DFT results

1. Al4As3N [Pm-3m]: PET-OMAD-S (machine-learned potential) (remark: doubtful: the cell and its end members may not have kept one structure) energy of mixing from AlN and AlAs in the Fm-3m structure 512.2 meV/atom
2. In2PSb [R-3m], (11-20) surface, 8.0 Å film: rev-vdW-DF2 work function 4.35 eV
3. zincblende CdTe [F-43m]: DFT (r2SCAN) volume 35.3 Å³/atom; vs experimental value: volume = 34.01 Å³/atom (diffraction)
4. wurtzite InP, (10-10)-oriented surface, d_slab = 10.8 Å: PET-OMAD-S (machine-learned potential) surface energy 0.61 J/m2; vs experimental value: InP (F-43m): surface energy = 0.86 J/m² ((110) face, fracture surface energy)
5. ScVSiGe [Pmc21]: PET-OMAD-S (machine-learned potential) lowest optical phonon at the zone centre (negative if imaginary) 114.3 cm⁻¹
6. In2Ga2AlAs5 [R3m], (11-20) surface, 4.1 Å film: DFT-PBEsol surface energy 0.50 J/m2
7. Hf3S4Se2 [Cm], freestanding sheet, 1 ML: HSE06@PBE electron affinity 4.69 eV
8. CsMn2P2 [I4/mmm], Cs-site K, 1 in every 5 substituted: DFT-PBEsol lattice constant a 3.746 Å, lattice constant c 14.28 Å, mean distance from the doped site to its 20 nearest neighbours 3.771 Å, change in volume per atom -1.535 %
9. Au4PbSiP4 [Amm2]: DFT-PBE (remark: doubtful) mean distance to the nearest neighbour 2.383 Å, lattice constant c 11.70 Å, mean distance from Pb to its 9 nearest neighbours 3.527 Å, mean distance from Si to its 9 nearest neighbours 2.996 Å
10. Hf2ZrTiO8 [C222], O-site N (next to 1 Hf, 1 Ti and 1 Zr), 1 in every 32 substituted: DFT-PBEsol calculated widest gap near the Fermi level 1.669 eV, calculated gap between filled and empty levels 0.507 eV
11. AlInGaAs3 [P1]: GFN1-xTB (tight binding) volume 23.4 Å³/atom
12. HfSnO4 [Cmmm], (010)-oriented surface, d_slab = 13.8 Å: HSE06@PBE ionization energy 8.72 eV
13. Bi2Sb4Te9 [Cm]: r²SCAN+D3(BJ) calculated band gap 0.43 eV
14. PtSn4 [Ccce], (001)-oriented surface, d_slab = 12.7 Å: DFT (LDA) density of states within about 0.2 eV of the Fermi level 0.463 states/eV per atom
15. rutile MgF2 [P42/mnm], Cu substituting for Mg, under -2.4% of biaxial strain in the (001) plane, 1 in 8: DFT-PBEsol net spin moment of the cell 1 μB, largest spin moment on one atom 0.750 μB
16. Hf2Zr3VN6 [C2], neutral Zr vacancy defect (site 1 of 3), supercell size: 36 atoms: DFT-PBE density of states within about 0.4 eV of the Fermi level 0.295 states/eV per atom, spin polarisation near the Fermi level 1.84 %, net spin moment of the cell 3.385 μB, largest spin moment on one atom 1.717 μB